We ran GGA-PBEsol on AgSn (space group I4/m, No. 87) and found that its atomic volume is 21.9 Å³ per atom.
When Ge2S4SiSnTe4 (space group P2, No. 3) is calculated with MACE-MPA-0+D3(BJ) (machine-learned potential), the atomic volume is 28.4 Å³ per atom.
When Ca5GaZn4 (space group P4/mmm, No. 123) is calculated with GGA-PBEsol, the atomic volume is 23.6 Å³ per atom.
We ran BEEF-vdW on CaPtSi (space group P213) and found that its atomic volume is 21.9 Å³ per atom.
When Se3Y2 (space group Fddd, No. 70) is calculated with r²SCAN, the atomic volume is 29.1 Å³ per atom.
When BaInSnZn2 (space group P4/nmm, No. 129) is calculated with r2SCAN+SOC, the atomic volume is 25.3 Å³ per atom.
When Al2Ba2CaP4 (space group C2/m, No. 12) is calculated with r²SCAN, the atomic volume is 25.1 Å³ per atom.
We ran GGA-PBEsol on Ga4Mn2RhRu5 (space group Cm, No. 8) (remark: not the ground state) and found that its atomic volume is 13.1 Å³ per atom.
When KPtF6 (space group R-3m) is calculated with GGA-PBEsol, the atomic volume is 15.1 Å³ per atom.
We ran MACE-MPA-0 (machine-learned potential) on BiCa4N2SbZn2 (space group Pm, No. 6) and found that its atomic volume is 22.4 Å³ per atom.
When AsGa3In2Sb4 (space group Imm2, No. 44) is calculated with SevenNet-l3i5 (machine-learned potential), the atomic volume is 31.0 Å³ per atom.
We ran MACE-MPA-0 (machine-learned potential) on Co2IrW (space group Cmcm, No. 63) and found that its atomic volume is 12.7 Å³ per atom.
When CsRbC2O2 (space group Cmcm) is calculated with HSE, the atomic volume is 20.6 Å³ per atom.
We ran HSE on Nb4NiPt (space group P4mm, No. 99) and found that its atomic volume is 16.2 Å³ per atom.
We ran MACE-MPA-0 (machine-learned potential) on CrNi2 (space group I4/mmm, No. 139) and found that its atomic volume is 11.0 Å³ per atom.
We ran GGA-PBEsol on Cd6SeTe5 (space group I222, No. 23) and found that its atomic volume is 29.4 Å³ per atom.
We ran r²SCAN on AlAs3In5N3 (space group P31m, No. 157) and found that its atomic volume is 20.4 Å³ per atom.
When Al3NiTi2 (space group P63/mmc, No. 194) is calculated with SevenNet-0 (machine-learned potential), the atomic volume is 14.9 Å³ per atom.
When NaMnCl3 (space group R-3) is calculated with GGA-PBEsol, the atomic volume is 22.7 Å³ per atom. Experiment gives NaMnCl3 (R-3) a volume of 23.36 Å³/atom (diffraction).
We ran PET-OMat-S (machine-learned potential) on Sr3Cr2O8 (space group C2) and found that its atomic volume is 14.4 Å³ per atom. Experimentally, Sr3Cr2O8 (R-3m) has a volume of 13.89 Å³/atom (diffraction).
When BrCrSe (space group P3m1, No. 156) is calculated with rVV10, the atomic volume is 23.6 Å³ per atom.
We ran EAM (force field) on Pd5PtPb14 (space group I4mm) and found that its atomic volume is 27.4 Å³ per atom.
When BaMg (space group P4/mmm) is calculated with rMS-RPBEl, the atomic volume is 42.9 Å³ per atom.
When AlAu2BaSn (space group P4/nmm, No. 129) is calculated with SOGGA11, the atomic volume is 24.8 Å³ per atom.